Simulation summary

tetragonal CuPdZr2 (P4/mmm, tetragonal) was studied in PBEsol, where its volume equals 17.4 Å³/atom. In experiments on C2H5Cl (P21/c) at ambient pressure, the volume is 11.05 Å³/atom (120 K, diffraction). Within HSE06+D3(BJ), monoclinic C2H5Cl (P2_1/c, monoclinic) (under 2 GPa) is found to have a volume of 8.9 Å³/atom. monoclinic InB3N3Sb (Cm, monoclinic) was studied in PBEsol, where its volume equals 16.0 Å³/atom. Zn2B2SiO7 (P-421m) was studied in PBEsol, where its volume equals 9.0 Å³/atom.